Calculated properties

Calculations on orthorhombic CuSeO$_4$ (space group Cmcm, no. 63) with DFT-PBEsol yield a lattice constant a of 5.495 Å, a lattice constant b of 8.039 Å, a lattice constant c of 6.482 Å, a density of 4.790 g/cm³, a mean distance to the nearest neighbour of 1.721 Å and a mean distance from Se to its 4 nearest neighbours of 1.682 Å.
With PBE+D3(BJ), we obtain for trigonal PbTiCl$_3$I$_3$ (space group P3, no. 143) a lattice constant a of 7.164 Å, a lattice constant c of 6.110 Å, a density of 4.538 g/cm³, a mean distance to the nearest neighbour of 2.592 Å and a mean spacing of the layers of 6.110 Å.
Calculations on Ga at the Ge position in trigonal PtGeSb$_2$Te$_5$ (space group P3m1, no. 156) (site fraction 1/4) with rev-vdW-DF2 yield a lattice constant a of 4.165 Å, a lattice constant c of 16.91 Å, a mean distance from the doped site to its 6 nearest neighbours of 3.007 Å and a change in volume per atom of 0.190 %.
With DFT-PBE, we obtain for ZrCo3B2 (space group P6/mmm) a lattice constant a of 4.855 Å, a lattice constant c of 3.037 Å, a density of 7.758 g/cm³, a mean distance to the nearest neighbour of 2.189 Å and a mean distance from Zr to its 20 nearest neighbours of 2.863 Å. In the lab, it shows a = 4.863, c = 3.043 Å (diffraction).
With DFT-PBEsol, we obtain for Pt at the Ni position (site 1 of 2) in tetragonal Ni$_3$Fe (space group I4/mmm, no. 139) (site fraction 1/24) a lattice constant a of 3.507 Å, a lattice constant c of 7.004 Å, a mean distance from the doped site to its 12 nearest neighbours of 2.528 Å and a change in volume per atom of 1.649 %.
With DFT-PBE, we obtain for Al at the Si position (site 1 of 2) in 4H-SiC (site fraction 1/16) a lattice constant a of 3.100 Å, a lattice constant c of 10.19 Å, a mean distance from the doped site to its 4 nearest neighbours of 1.985 Å and a change in volume per atom of 1.008 %.
Calculations on Zr at the Ti position in orthorhombic TiNbSi$_4$ (space group F222, no. 22) (25% Zr doping) with DFT-PBE yield a lattice constant a of 4.857 Å, a lattice constant b of 8.389 Å, a lattice constant c of 8.682 Å, a mean distance from the doped site to its 14 nearest neighbours of 2.904 Å and a change in volume per atom of 1.977 %.
Calculations on Te substituting for Sb in CaZn2Sb2 (space group P-3m1) (1 in 12) with DFT-PBEsol yield a lattice constant a of 4.452 Å, a lattice constant c of 7.268 Å, a mean distance from the doped site to its 4 nearest neighbours of 2.832 Å and a change in volume per atom of 0.513 %.
Calculations on Zn at the Si position (next to 2 Mo, 6 Si and 4 Ti) in orthorhombic TiMoSi$_2$ (space group Pmm2, no. 25) (site fraction 1/16) with DFT (LDA) yield a lattice constant a of 3.106 Å, a lattice constant b of 3.970 Å, a lattice constant c of 4.557 Å, a mean distance from the doped site to its 12 nearest neighbours of 2.742 Å and a change in volume per atom of -0.039 %.
With DFT-PBE, we obtain for Pb at the In position (site 1 of 2) in tetragonal AgCuIn$_2$Te$_4$ (space group I$\bar{4}$, no. 82) (site fraction 1/8) a lattice constant a of 6.451 Å, a lattice constant c of 12.84 Å, a mean distance from the doped site to its 4 nearest neighbours of 3.020 Å and a change in volume per atom of 1.197 %.
Calculations on S at the Br position (4-fold site) in monoclinic CsAgBr$_2$ (space group P2$_1$/m, no. 11) (site fraction 1/16) with DFT-PBEsol yield a lattice constant a of 4.579 Å, a lattice constant b of 5.731 Å, a lattice constant c of 10.07 Å, a mean distance from the doped site to its 4 nearest neighbours of 2.462 Å and a change in volume per atom of -1.232 %.
With PBE+D3(BJ), we obtain for Cl at the S position (site 2 of 4) in trigonal ordered Hf$_{0.5}$Zr$_{0.5}$S$_2$ (space group P$\bar{3}$m1, no. 164) (site fraction 1/24) a lattice constant a of 3.609 Å, a lattice constant c of 23.00 Å, a mean distance from the doped site to its 3 nearest neighbours of 2.678 Å and a change in volume per atom of -0.106 %.
With DFT-PBEsol, we obtain for cubic diamond (C) a lattice constant a of 3.551 Å, a density of 3.563 g/cm³, a mean distance to the nearest neighbour of 1.538 Å and a shortest distance between two atoms other than H of 1.538 Å. When it is measured, a = 3.567 Å (diamond, 298 K, recovered after high-pressure laser heating, powder XRD) and the density is 3.51 g/cm³ (cubic).
With PBE+D3(BJ), we obtain for In at the Sn position in berndtite (SnS$_2$) (space group P$\bar{3}$m1, no. 164) (site fraction 1/9) a lattice constant a of 3.692 Å, a lattice constant c of 5.599 Å, a mean distance from the doped site to its 6 nearest neighbours of 2.626 Å and a change in volume per atom of -2.126 %.
Calculations on a thin (001)-oriented layer of GeO$_2$ (approximately 7 Å thick) with DFT-PBEsol yield a lattice constant a of 6.272 Å, a lattice constant b of 6.272 Å, a mean distance to the nearest neighbour of 1.833 Å and a height between the outermost atoms of 6.103 Å.
With DFT-PBEsol, we obtain for Ge at the As position in tetragonal TaAs (space group I4$_1$md, no. 109) (site fraction 1/18) a lattice constant a of 3.435 Å, a lattice constant c of 11.59 Å, a mean distance from the doped site to its 6 nearest neighbours of 2.610 Å and a change in volume per atom of -0.038 %.